At the r2SCAN meta-GGA level, Na2ZnTiS4 [I-4] shows a calculated bandgap of 2.11 eV. According to r2SCAN meta-GGA, CeNbRu2 [P4/mmm] has a volume of 17.9 Å3/atom. At the r2SCAN meta-GGA level, Ti2FeRh [Fm-3m] shows a volume of 14.1 Å3/atom. At the r2SCAN+rVV10 level, the (101) surface of LiBa4BiTe3 [Pnma] shows a surface formation energy of 0.57 J m⁻². At the BEEF-vdW level, Al5Ti3O13 [P-1] shows a calculated bandgap of 0.00 eV. According to GGA-PBEsol, the (211) face of MgPt3 [Pm-3m] has a surface formation energy of 2.02 J m⁻². At the HSE06 hybrid DFT level, Rb2MgCl4 [I4/mmm] shows a net magnetic moment μ of 0.00 μ_B/atom. At the BEEF-vdW, on RPBE's structures level, the (101) face of AuAs [P4_2/mmc] (slab: large) shows an E_ads of COOH (BEEF-vdW) of -0.52 eV, an E_ads of HCOO (BEEF-vdW) of -0.79 eV and a ΔΔE_ads(COOH − HCOO) calculated with BEEF-vdW of 0.26 eV. According to r2SCAN meta-GGA, MgHfAs2 [P-3m1] has a rigidity modulus of 56 GPa and an E-modulus of 137 GPa. At the r2SCAN meta-GGA level, CaPdBi [Pnma] shows a ΔH_f of -0.82 eV atom⁻¹. According to r2SCAN meta-GGA, TiTlPb [Fddd] (remark: the magnetic order is undecided) has a net magnetic moment μ of 0.00 μ_B/atom. At the r2SCAN+rVV10 level, ZnSiO3 [P4/mbm] shows a calculated bandgap of 3.45 eV. According to r2SCAN meta-GGA, Si8BC6N [P2_1/m] has a rigidity modulus of 180 GPa and an E-modulus of 420 GPa. At the the study of a defect (r2SCAN, against HSE06's band edges) level, an interstitial hydrogen atom in BeCN2 [Cmc2_1] shows a formation energy of the defect with the Fermi level at mid-gap, under growth conditions that favour it of 0.54 eV. At the r2SCAN meta-GGA level, HfGe2N4 [P-3m1] shows a volume of 12.1 Å3/atom. According to r2SCAN meta-GGA, Sr2SnGeS4 [Cm] has a volume of 26.9 Å3/atom. According to r2SCAN+rVV10, Ca2TiO4 [I4/mmm] has a ΔH_f of -3.42 eV atom⁻¹. At the r2SCAN meta-GGA level, the (10-10) face of NiGa3 [P-3m1] (ISPIN = 1) shows a surface formation energy of 1.05 J m⁻². At the r2SCAN+D4 level, Ra4HgSb [Cmmm] shows a volume of 51.0 Å3/atom. According to HSE06 hybrid DFT, SrNb2O6 [P-31m] has a calculated bandgap of 5.29 eV. As measured, SrNb2O6 (P21/c) has a band gap of 4.18 eV (powder, UV-vis diffuse reflectance absorption edge). According to RPBE, the (011) face of Sc4GeS3 [Pnnm] has a RPBE adsorption energy of N of 0.16 eV. At the r2SCAN+rVV10 level, NaLi2Al3Sb2Te2Br2 [Pmc2_1] shows a net magnetic moment μ of 0.00 μ_B/atom. According to r2SCAN+rVV10, SiC [Pbam] has a volume of 10.4 Å3/atom. When SiC (51-layer polytype, R3m) is measured, the volume is 10.34 Å³/atom (diffraction). According to HSE06 hybrid DFT, Hg3Cd4O6(OH)Cl [P2_1/c] has a calculated bandgap of 2.24 eV. At the r2SCAN meta-GGA level, Chevrel-phase PuMo6Se8 (remark: the magnetic order is undecided) shows a largest atom-resolved magnetic moment of 4.93 μB, a volume magnetization μ_0M of 0.00 T, a magnitude of the spin polarisation P at the Fermi energy of 0.00 % and an energy by which FM order is favored over the best competing order of -4 meV per magnetic atom. According to r2SCAN meta-GGA, the (10-11) face of YMg3N3 [P6_3/mmc] (remark: may be polar) has a surface formation energy of 1.79 J m⁻². According to r2SCAN meta-GGA, Na2O [Pnma] has a volume of 12.9 Å3/atom. In the lab, Na2O (Fm-3m) shows a volume of 14.25 Å³/atom (diffraction). According to r2SCAN meta-GGA, Tl2Si2Se5 [Cmcm] has a calculated E_g (direct) of 1.87 eV and a bandgap calculated with spin–orbit coupling (SOC) of 1.69 eV. At the r2SCAN+D4 level, Hf2ZrSe6 [P-31m] shows a mass per unit volume of 6.58 g/cm3 and an energy relative to the most stable decomposition products of 0 meV/atom. At the r2SCAN meta-GGA level, the (103) face of Co3Ir3Al2 [P4/mmm] shows a surface formation energy of 2.37 J m⁻². According to r2SCAN meta-GGA, PdAg4Au7 [P-3m1] has a mass per unit volume of 15.45 g/cm3, an energy relative to the most stable decomposition products of 22 meV/atom, an E_coh per atom of 3.36 eV atom⁻¹ and a density of states at the Fermi level of 0.30 per eV per atom. According to r2SCAN meta-GGA, CoNiGaSnGe [P3m1] has a calculated bandgap of 0.00 eV.